First-principles data

Calculations on KAuS in Cmcm, #63 (start: HSE06) with G0W0@HSE06 (with r2SCAN's spin-orbit coupling added) yield a spin-orbit-corrected minimum direct gap from HSE06-based G₀W₀ of 3.96 eV and a difference between the lowest direct and fundamental band gaps (E$_{dir}$ − E$_{g}$) from G₀W₀ on top of HSE06, including SOC of 0.26 eV.

Calculations on LaPd$_{2}$Pt$_{2}$Cd$_{4}$ in I4/mmm, #139 with DFT (PBEsol) yield a net magnetic moment μ of 0.00 μB per atom.

Calculations on LiGaSnS$_{4}$ in I$\bar{4}$, #82 with DD-r2SCANH with spin-orbit coupling yield a difference between the lowest direct and fundamental band gaps (E$_{dir}$ − E$_{g}$) in DD-r2SCANH of 0.00 eV.

With r2SCAN meta-GGA, we obtain for BaGeF$_{6}$ in R$\bar{3}$m, #166 a V/N of 13.9 A^3/atom. In the lab, it shows a volume of 13.63 Å³/atom (diffraction).